PdPtCu [I4mm] by r2SCAN -> B_0 205 GPa
ZnBe2O3 [Cc] by r2SCAN -> B_0 191 GPa
Ba2Pd6Sb [C2/m] by r2SCAN -> B_0 87 GPa
ScBe3AlC3 [P21/m] by r2SCAN -> B_0 185 GPa
BaSm2PdO5 [P4/mbm] by r2SCAN -> B_0 140 GPa
PtSi39 [I-4] by r2SCAN -> B_0 96 GPa
δ-tantalum oxynitride by r2SCAN -> B_0 222 GPa
PrBS3 [Pna21] by r2SCAN -> B_0 59 GPa
diamond cubic silicon [Fd-3m] by r2SCAN -> B_0 97 GPa [experiment: bulk modulus 98 GPa (diamond)]
LiBeN [P4/nmm] by r2SCAN -> B_0 133 GPa
La2LuScO6 [C2/m] by r2SCAN -> B_0 155 GPa
beta-platinum dioxide by r2SCAN -> B_0 237 GPa [experiment: PtO2 (Pa-3): bulk modulus 314 GPa]
cubic perovskite KPaO3 by r2SCAN -> B_0 144 GPa
CuPN2 [R-3m] by r2SCAN -> B_0 247 GPa
ScBeAlC2 [P3m1] by r2SCAN -> B_0 184 GPa
rutile germanium dioxide by r2SCAN+rVV10 -> B_0 259 GPa [experiment: bulk modulus 265 GPa (rutile, single crystal, isothermal, K' assumed 4, diamond anvil cell XRD)]